First-principles data

Experimentally, unstrained VC (Fm-3m) has a volume of 9.14 Å³/atom (diffraction). Calculations on rock-salt VC [Fm-3m] (+1% biaxial strain in the (001) plane) with DFT-LDA yield a cell volume per atom of 9 Å³/atom.
With r²SCAN, we obtain for TiMo [Pm-3m] a cell volume per atom of 16 Å³/atom.
With GGA-PBE, we obtain for WMo2 [Fmmm] (+2% strain applied along the [010] axis) a maximum first-shell bond length around tungsten of 2.779 angstrom and an average Poisson strain of -0.601 %.
With GGA-PBEsol, we obtain for Ga3AlP2As2 [P3m1] a ΔH_f of -0.4 eV/atom.
With DFT-LDA, we obtain for AgWO3 [Pm-3m] an average DOS within approximately ±0.2 eV of the Fermi level of 0.215 states/eV per atom.
With GGA-PBEsol, we obtain for Ti4Hf4CN7 [Amm2] (at 10 GPa) a cell volume per atom of 10 Å³/atom.
Calculations on h-boron nitride [P63/mmc] (at 4.5 GPa) with GGA-PBE yield an effective mass of electrons of 0.41 m_0.
Calculations on BaCaTiSnO6 [I-4] with GGA-PBE (remark: doubtful) yield a direction-averaged hole mass m_h (harmonic mean) of 1.539 m_0.